DFT results

- tin monotelluride (P3m1, #156): optB88-vdW atomic volume 36.4 Å³/atom; vs experiment: SnTe (Fm-3m): volume = 31.11 Å³/atom (diffraction)
- CsPN2 (Fd-3m, #227): DFT-LDA atomic volume 13.4 Å³/atom
- RuB2-type osmium diboride, under biaxial strain of +2% in the (001) plane: rMS-RPBEl atomic volume 9.5 Å³/atom; vs experiment: unstrained OsB2 (Pmmn): volume = 9.14 Å³/atom (diffraction)
- CrNi4 (I4/m, #87): DFT-LDA atomic volume 10.1 Å³/atom
- CdSc4P4S (R3m): r²SCAN atomic volume 25.8 Å³/atom
- Nb2RuNi (P4/mmm, #123): GGA-PBEsol atomic volume 14.6 Å³/atom
- D022 TaNi3 (I4/mmm, #139), under biaxial strain of -3.6% in the (001) plane: r²SCAN atomic volume 11.6 Å³/atom; vs experiment: unstrained TaNi3 (I4/mmm): volume = 12.26 Å³/atom (diffraction)
- TaNb2TiC4 (P3m1): PET-OMat-S (machine-learned potential) atomic volume 12.9 Å³/atom
- nitrogen monosulfide (P21/c, #14): PBEsol+D4 atomic volume 15.2 Å³/atom
- ordered Sn0.125Ge0.875 (P3m1, #156): GFN1-xTB (tight binding) atomic volume 25.2 Å³/atom
- CaSnF6 (P312, #149), 4 GPa: r²SCAN atomic volume 13.8 Å³/atom
- MoPt2 (Immm), -0.5% uniaxial strain along [100]: GGA-PBEsol atomic volume 14.8 Å³/atom; vs experiment: unstrained MoPt2 (Immm): volume = 14.77 Å³/atom (diffraction)
- Pd6GeSi2 (P-62m, #189): r²SCAN atomic volume 14.5 Å³/atom
- ilmenite-type cadmium metastannate, uniaxial strain ∥ [11-20]: -0.75%: HSE atomic volume 13.0 Å³/atom
- HfZrPd2Cu2Al2 (P-4m2): GGA-PBEsol atomic volume 15.4 Å³/atom
- Si2S3O (C2, #5): MACE-MPA-0+D3(BJ) (machine-learned potential) atomic volume 20.1 Å³/atom